{"compound": "orthorhombic HfTi3Si4", "space_group": "Pmmm", "system": "-0.5% biaxial strain in the (001) plane", "method": "PBE", "longest distance from Hf to its first shell of neighbours [Å]": 2.913, "strain normal to the (001) plane [%]": 0.439}
{"compound": "2H-elemental silver", "method": "PBE", "density of states within about 0.2 eV of the Fermi level [states/eV per atom]": 0.292, "mean Fermi velocity [10⁵ m/s]": 13.21}
{"compound": "rhombohedral Ca3BN2Br3", "space_group": "R32", "system": "+3% biaxial strain in the (0001) plane, other dimensions held", "method": "PBEsol", "calculated band gap [eV]": 3.16}
{"compound": "γ-TiCu", "space_group": "P4/nmm", "system": "+0.75% uniaxial strain along [110]", "method": "r2SCAN", "mean transverse strain [%]": -0.189}
{"compound": "orthorhombic Ni11Zn2O13", "space_group": "Immm", "method": "PBE+U", "volume [Å³/atom]": 9.5}
{"compound": "trigonal SnSi7C8", "space_group": "P3m1", "method": "PBEsol", "lowest optical phonon at the zone centre (negative if imaginary) [cm⁻¹]": 76.49}
{"compound": "trigonal lanthanum silver oxysulfide (LaAgOS)", "space_group": "P3m1", "system": "+1.2% uniaxial strain along [1-100]", "method": "PBEsol", "lattice constant a [Å]": 4.160, "lattice constant c [Å]": 5.778, "density [g/cm³]": 5.719, "mean distance to the nearest neighbour [Å]": 2.385, "shortest distance from La to its first shell of neighbours [Å]": 2.377, "longest distance from La to its first shell of neighbours [Å]": 2.411, "measured": "unstrained LaAgOS (P4/nmm): density 6.3 g/cm³ (directly measured, not from X-ray cell, measured density)"}
{"compound": "Al4P3As", "space_group": "Amm2", "method": "PBEsol", "mean electron effective mass [m_e]": 0.30}
{"compound": "orthorhombic CsCdI2Br", "space_group": "Pmmm", "system": "-1.2% uniaxial strain along [010]", "method": "PBEsol", "energy relative to the unstrained cell [meV/atom]": 0.813, "uniaxial stress, positive in tension [GPa]": -0.548}
{"compound": "Ta3AlC2 MAX phase", "method": "rev-vdW-DF2", "density of states within about 0.4 eV of the Fermi level [states/eV per atom]": 0.198}
{"compound": "rock-salt scandium mononitride", "space_group": "Fm-3m", "method": "PBE", "remark": "without LO-TO splitting", "highest zone-center phonon frequency [cm-1]": 282, "measured": "ScN (Fm-3m): highest zone-centre phonon 340.7 cm⁻¹ (film, spectroscopic ellipsometry)"}
{"compound": "1T-titanium diselenide", "method": "rVV10", "formation energy [eV/atom]": -1.08}
{"compound": "monoclinic Pb6S5Se", "space_group": "C2/m", "method": "revTPSS", "remark": "doubtful", "hole mass (harmonic mean over directions) [m_e]": 0.138}
{"compound": "Ta4NbN5", "space_group": "P-6m2", "method": "WC", "remark": "doubtful: it includes the strain energy of another functional's geometry", "formation energy [eV/atom]": -1.36}
{"compound": "Lu2ScAlO6", "space_group": "R-3", "method": "PBEsol", "volume [Å³/atom]": 11.2}
{"compound": "tetragonal Fe2IrPd", "space_group": "P4/mmm", "system": "-1.6% biaxial strain in the (001) plane", "method": "PBE", "lattice constant a [Å]": 2.708, "lattice constant c [Å]": 7.295, "density [g/cm³]": 12.74, "mean distance to the nearest neighbour [Å]": 2.621, "shortest distance from Pd to its first shell of neighbours [Å]": 2.692, "longest distance from Pd to its first shell of neighbours [Å]": 2.708}
{"compound": "orthorhombic Pt3Pd5", "space_group": "Cmm2", "system": "+2% biaxial strain in the (001) plane, other dimensions held", "method": "PBE", "calculated band gap [eV]": 0.00}
{"compound": "hexagonal SbBN2", "space_group": "P-6m2", "method": "rev-vdW-DF2", "density of states within about 0.2 eV of the Fermi level [states/eV per atom]": 0.531, "mean Fermi velocity [10⁵ m/s]": 5.223}
{"compound": "hexagonal MoWS4", "space_group": "P-6m2", "system": "+0.5% biaxial strain in the (0001) plane", "method": "PBE+D3(BJ)", "lattice constant a [Å]": 3.168, "lattice constant c [Å]": 12.10, "density [g/cm³]": 6.446, "mean distance to the nearest neighbour [Å]": 2.407, "shortest distance from W to its first shell of neighbours [Å]": 2.410, "longest distance from W to its first shell of neighbours [Å]": 2.410}
{"compound": "tetragonal La2FeScO6", "space_group": "P4/mmm", "system": "on the lattice of La2FeAlO6", "method": "PBEsol", "mean distance to the nearest neighbour [Å]": 2.016, "mean distance from the Sc site to its 6 nearest neighbours [Å]": 1.922}
{"compound": "Hf3N4", "space_group": "I-43d", "method": "PBE0", "calculated band gap [eV]": 3.61, "measured": "Hf3N4 (cubic (c-Hf3N4), I-43d): band gap 1.8 eV"}
{"compound": "GeBi2S2Te2", "system": "nanosheet", "method": "HSE06@PBE", "remark": "doubtful: the step to a band edge, which was taken from another method's bands, may not hold here", "ionization energy [eV]": 5.31}
{"compound": "LuAlO3", "space_group": "R32", "method": "r2SCAN", "formation energy [eV/atom]": -3.45}
{"compound": "MnFe2Ni3", "space_group": "Pmma", "method": "PBE", "volume [Å³/atom]": 11.4}
{"compound": "monoclinic silicon dioxide (SiO2)", "space_group": "C2/c", "system": "-3% uniaxial strain along [010]", "method": "MACE-MPA-0+D3(BJ) (machine-learned potential)", "energy relative to the unstrained cell [meV/atom]": 2.208, "uniaxial stress, positive in tension [GPa]": -1.770}
{"compound": "AgIn", "space_group": "P-6m2", "system": "+3% biaxial strain in the (0001) plane", "method": "r²SCAN+rVV10", "volume [Å³/atom]": 20.9}
{"compound": "monoclinic Ge2SSe", "space_group": "P2_1/m", "method": "GW (G0W0@PBE)", "calculated smallest direct gap [eV]": 1.418, "measured": "Ge2SSe (alloy, Pnma): smallest direct gap 1.38 eV (polarised absorption and photoreflectance)"}
{"compound": "trigonal HgMgSe2", "space_group": "P3m1", "system": "P3m1 order with 38% unlike pairs", "method": "r2SCAN", "formation energy [eV/atom]": -0.84}
{"compound": "rhombohedral Li8HfO6", "space_group": "R-3", "method": "TASK", "remark": "doubtful", "mean electron effective mass [m_e]": 1.84}
{"compound": "monoclinic Y3Sc2InN6", "space_group": "Cm", "method": "PBEsol", "lattice constant a [Å]": 14.46, "lattice constant b [Å]": 3.337, "lattice constant c [Å]": 6.658, "density [g/cm³]": 5.909, "mean distance to the nearest neighbour [Å]": 2.282, "β of the conventional cell [°]": 103.6}
{"compound": "rhombohedral InAl4", "space_group": "R-3m", "method": "PET-OMat-S (machine-learned potential)", "formation energy [eV/atom]": 0.10}
{"compound": "orthorhombic Sr2SnTiO6", "space_group": "Pmm2", "method": "PBEsol", "remark": "doubtful", "volume [Å³/atom]": 12.6}